| formula | symmetry | system | method | remark | calculated bandgap energy [eV] | experiment |
|---|---|---|---|---|---|---|
| Rh-Au-Sn compound RhAuSn2 | P-3m1, trigonal | on the lattice of NiAuSn2 | PBEsol | - | 0.00 | - |
| BaZrN2O8 | P-3m1, trigonal | - | PBEsol0 | - | 5.54 | - |
| SrGa2Te4 (strontium gallium telluride) | I422, tetragonal | - | evGW0@r2SCAN | - | 1.42 | SrGa2Te4 (I4/mcm): band gap = 0.93 eV (powder, 295 K, diffuse reflectance) |
| AgAlSeS | I2_12_12_1, orthorhombic | - | vdW-DF-cx | - | 1.59 | - |
| KAgF6 | R-3m | at 3 GPa | r2SCAN | doubtful: two programs disagree under PBEsol | 1.78 | - |
| SrCa2O3 (strontium calcium oxide) | P-3m1, trigonal | at 4 GPa | SOGGA11 | - | 3.55 | - |
| SrPdTe (strontium palladium telluride) | F-43m, cubic | - | QSGW | - | 1.14 | - |
| Hg2Mg4SeTe5 | P3m1, trigonal | +0.8% uniaxial strain along [11-20] | r2SCANh | - | 0.73 | - |